## L10 CuNi, +3% [100] uniaxial strain, lateral dimensions fixed
PET-MAD-S 1.6 (machine-learned potential) results
remark: without LO-TO splitting
highest phonon wavenumber at q = 0 (without LO–TO splitting): 273 1/cm

## orthorhombic Sr2ZrTiO6 (strontium zirconium titanium oxide) (space group Amm2, no. 38)
PBE+rVV10L results
hole eff. mass (directional harmonic avg.): 1.394 m_0

## hexagonal CaEu2Al3Ge3 (calcium europium aluminum germanide) (space group P6_3/mmc, no. 194)
PBE+U results
net magnetic moment μ: 0.0 Bohr magnetons per atom

## orthorhombic TiWAl2Co2 intermetallic (space group Imm2, no. 44)
WC results
density of states N(E) averaged over approximately EF ± 0.4 eV: 1.175 states/eV per atom

## trigonal Al3AsP2 (space group P3m1, no. 156), ε_[1-100] = -1.5%, uniaxial
PBE results
cell length a: 3.899 Å
c: 19.45 Å
volumetric mass density: 2.797 g cm⁻³
⟨dNN⟩: 2.397 Å
shortest center-to-vertex distance in the As coordination polyhedron: 2.427 Å
d_max from As to its first coordination shell: 2.481 Å

## tetragonal Cs2TaNbO6 (cesium tantalum niobium oxide) (space group P4/mmm, no. 123)
MACE-MPA-0+D3(BJ) (machine-learned potential) results
lowest q = 0 optical phonon frequency ν_opt (minus sign if imaginary): -315.7 1/cm

## Y2ScAlO6 (space group P-6m2)
MACE-MPA-0 (machine-learned potential) results
lowest q = 0 optical phonon frequency ν_opt (minus sign if imaginary): 100.4 1/cm

## SSeSn, nanosheet, isotropic in-plane strain of +2.4%
PBE+D3(BJ) results
computed minimum direct band gap: 1.377 eV

## YFe3 (space group R-3m), -1.6% biaxial strain in the (0001) plane
PBE results
density of states N(E) averaged over approximately EF ± 0.4 eV: 1.021 states/eV per atom
electron spin polarization in an energy window around EF: -15.86 %
largest atomic spin magnetic moment: 2.193 μB
strain energy Es: 4.934 meV atom⁻¹
mean in-plane stress σ∥ (positive = tensile): -3.230 GPa
measured: unstrained YFe3 (R-3m): ordered moment = 1.77 μB (polycrystal, for Fe, 2 K, mean over Fe sites)

## CdZn9 (space group Amm2), +0.75% biaxial strain in the (001) plane
r²SCAN results
cell length a: 4.478 Å
unit-cell edge length b: 2.798 Å
c: 24.04 Å
volumetric mass density: 7.727 g cm⁻³
⟨dNN⟩: 2.705 Å
shortest center-to-vertex distance in the Zn coordination polyhedron: 2.685 Å

## rhombohedral K2TlV3F12 (potassium thallium vanadium fluoride) (space group R-3m, no. 166)
PBE+U results
largest atomic spin magnetic moment: 1.900 μB

## γ-calcium orthosilicate (space group Pnma, no. 62)
r²SCAN results
d_max from Si to its first coordination shell: 1.657 Å

## orthorhombic Ag3LiS2 (silver lithium sulfide) (space group Ibam, no. 72), ε_[100] = -0.75%, uniaxial
CHGNet 0.3.0 (machine-learned potential) results
strain energy Es: 0.019 meV atom⁻¹
uniaxial stress σ (positive in tension): -0.030 GPa

## rhombohedral GaAlN2 (gallium aluminum nitride) (space group R3m, no. 160)
PET-OMAD-S+D3(BJ) (machine-learned potential) results
average volume per atom: 11 A^3/atom

## monoclinic Ge2HfO8Si (space group Pm, no. 6)
MACE-MPA-0 (machine-learned potential) results
remark: without LO-TO splitting
highest phonon wavenumber at q = 0 (without LO–TO splitting): 831 1/cm

## orthorhombic dicalcium stannate (space group Pbam, no. 55)
PBE results
remark: without LO-TO splitting
highest phonon wavenumber at q = 0 (without LO–TO splitting): 580 1/cm